Calculated properties

Formula & Space group & Case & Theory & Result & experiment \\
\hline
3R-MoTe$_{2}$ & - & - & HSE & calculated min. direct gap 1.457 eV & MoTe2 (P63/mmc): smallest direct gap 1.03 eV (room-temperature photoluminescence) \\
Ag4 Na4 S1 Se1 Te2 & No. 107 & (001) biaxial strain, ε∥ = +3.6%, ε⊥ = 0 & GGA-PBEsol & strain energy per atom 12.62 meV/atom; mean in-plane stress σ$_{∥}$ (positive = tensile) 2.406 GPa & - \\
CsRbMnHgF$_{6}$ & P4/nmm & - & GGA-PBEsol & average volume per atom 19.4 Å³ per atom & - \\
ZrSi$_{2}$N$_{4}$ & Cc & - & GFN1-xTB (tight binding) & average volume per atom 11.7 Å³ per atom & - \\
W2SiGe3 & Amm2 & - & RPBE & D(E) averaged from about 0.2 eV below to about 0.2 eV above E$_{F}$ 0.255 states/eV per atom & - \\
MnFePdNi$_{5}$ & P4/mmm & - & GGA-PBE & average volume per atom 11.9 Å³ per atom & - \\
CaMg$_{2}$Sb$_{2}$ & P$\bar{3}$m1 & under uniaxial strain of +1.2% in the [1$\bar{1}$00] direction & GGA-PBEsol & harmonic average of the effective mass of holes over crystal directions 0.203 m0; strain energy per atom 0.844 meV/atom; uniaxial stress (+ tensile, − compressive) 0.811 GPa & - \\
PrCr$_{4}$Fe$_{6}$Si$_{2}$ & C2/m & - & GGA-PBE & unit-cell parameter a 12.17 Å; unit cell dimension b 4.579 Å; unit-cell parameter c 8.549 Å; β (conventional cell) 134.3 ° & - \\